Simulation summary

1. Li₂HgSnSe₄ in I4̄2m, 119Sn Mössbauer spectrum: r²SCAN+rVV10 isomer shift against CaSnO3 or SnO2 (Sn) 1.54 mm/s, quadrupole splitting (Sn) 0.14 mm/s, field gradient Vzz (Sn) -1.68 ×10²¹ V/m², field gradient's asymmetry (Sn) 0.00
2. La₆BiSb₂As₃ in C2/m: r²SCAN+rVV10 formation energy -1.62 eV per atom
3. NaCoAsO₄ in R3̄: r²SCAN+U volume 13.7 Å³ per atom
4. Cu4SnGe in Cmcm: DFT-r2SCAN formation energy 0.03 eV per atom
5. Ba3In2Sb4 in C2/m: r²SCAN+rVV10 band centre from the Fermi level (filled shells, Sb 5s) -8.82 eV, electrons per atom (filled shells, Sb 5p) 4.2, band centre from the Fermi level (filled shells, Sb 5p) -1.94 eV
6. BaRhBiSb in P4/nmm: r²SCAN+rVV10 sizes of spin moments (with spin-orbit coupling, Rh) 0.33 μB, net spin moment (with spin-orbit coupling) 0.42 μB per formula unit
7. PtF4 in P2/c: r²SCAN+rVV10 volume 13.3 Å³ per atom; vs experimental value: PtF4 (Fdd2): volume 12.71 Å³/atom (293 K, diffraction)
8. ZnGa₂Al₄ in R3̄m: DFT-r2SCAN electrons per atom (filled shells, Zn 3d) 9.9, band centre from the Fermi level (filled shells, Zn 3d) -7.97 eV, electrons per atom (filled shells, Ga 4s) 1.2, band centre from the Fermi level (filled shells, Ga 4s) -5.62 eV, electrons per atom (filled shells, Ga 4p) 2.0, band centre from the Fermi level (filled shells, Ga 4p) -4.64 eV
9. CaFeSi4O10 in P4/ncc: r²SCAN+U magnetisation 0.22 T
10. KFeRhS3 in P21/m: DFT-r2SCAN field gradient Vzz (K) -1.57 ×10²¹ V/m², field gradient's asymmetry (K) 0.50, quadrupole coupling size (K) 2.28 MHz, highest NQR line (K) 1.19 MHz, field gradient Vzz (Fe) -6.38 ×10²¹ V/m², field gradient's asymmetry (Fe) 0.35
11. RbCrUO6 in P21/c: r²SCAN+U formation energy -2.61 eV per atom
12. Al₃Si₂O₇(OH)₃ in P1̄: DFT-r2SCAN bulk over shear modulus 1.49, longitudinal sound speed 8.99 km/s, transverse sound speed 5.35 km/s, mean sound speed 5.93 km/s, Debye temperature 862 K, minimum lattice thermal conductivity 2.6 W/(m K)
13. Cu₃Cr(PO₄)₄ in Pm: r²SCAN+U mean spins with what they induce (Cr) 2 μB
14. MnPtTiO₆ in P3̄1c: r²SCAN+U electron mass (in the ab plane) 2.4 m_e, electron mass (along c) 1.5 m_e
15. PdAs2 in Pa-3: DFT-r2SCAN field gradient Vzz (As) 5.39 ×10²¹ V/m², field gradient's asymmetry (As) 0.00, quadrupole coupling size (As) 40.5 MHz, highest NQR line (As) 20.3 MHz
16. SrCu₂Al₂ in I4/mmm: DFT-r2SCAN electrons per atom (filled shells, Cu 3d) 9.8, band centre from the Fermi level (filled shells, Cu 3d) -3.27 eV, electrons per atom (filled shells, Al 3p) 2.6, band centre from the Fermi level (filled shells, Al 3p) -2.74 eV
17. Sc₃Pd₂PtGa₃ in P6̄2m: DFT-r2SCAN states at Fermi level with spin-orbit coupling 0.74 per eV per atom
18. C7H16ClN3SSn in P-1, 119Sn Mössbauer spectrum: r²SCAN+rVV10 isomer shift against CaSnO3 or SnO2 (Sn) 1.36 mm/s, quadrupole splitting (Sn) 3.17 mm/s, field gradient Vzz (Sn) -36.2 ×10²¹ V/m², field gradient's asymmetry (Sn) 0.60
19. Tl3CuMn2Cl9 in C2/m: r²SCAN+U magnetic moment 0.00 μB per atom
20. RbHgMnBr₅ in C2/c: r²SCAN+U+rVV10 distance to the next valence band of its spin 0.00 eV
21. BaAu₂GeSeS₃ in P1: r²SCAN+rVV10 formation energy -0.83 eV per atom
22. MgNiCo₃O₈ in R3̄m: r²SCAN+U shifted to the HSE06 gap calculated onset above band gap 0.09 eV, onset of direct absorption at 10 per μm 2.71 eV, direct absorption at 589 nm 0.00 per μm, efficiency of an ideal solar cell 0.5 μm thick by direct absorption 12.9 %
23. PdInGa in Pnma: DFT-r2SCAN volume 17.8 Å³ per atom
24. TlN₂F in Cm: r²SCAN+rVV10 electron mass within layers 0.50 m_e, electron density of states mass 0.72 m_e, effective density of conduction states at 300 K 1.5e+19 per cm³, distance to the next conduction band 1.57 eV, hole mass 2.2 m_e, hole mass within layers 1.5 m_e